Computed values

## ordered ZnS<sub>0.8</sub>Te<sub>0.2</sub> in P3m1, #156
HSE06 results
softest optical mode frequency at q = 0 (negative if unstable): 23.62 1/cm

## francium bismuth bromide FrBiBr<sub>6</sub> in R-3, #148, (11-20) in-plane biaxial strain of +2.25%
PET-MAD-S 1.6 (machine-learned potential) results
total energy per atom referenced to zero strain: 1.113 meV per atom
average in-plane stress (tensile positive): 0.211 GPa

## SrS2 in I4/mcm, at 1.5 GPa
PBEsol results
remark: without LO-TO splitting
maximum zone-center phonon frequency (no LO-TO splitting): 484 1/cm
lab value: SrS2 (C2/c): highest zone-centre phonon = 474 cm⁻¹ (nanostructure, Raman)

## Nb-Ir-Al compound Nb<sub>2</sub>IrAl<sub>3</sub> in P6<sub>3</sub>/mmc, #194
LDA results
N(E) within ~0.4 eV of E<sub>F</sub>: 0.514 states/eV per atom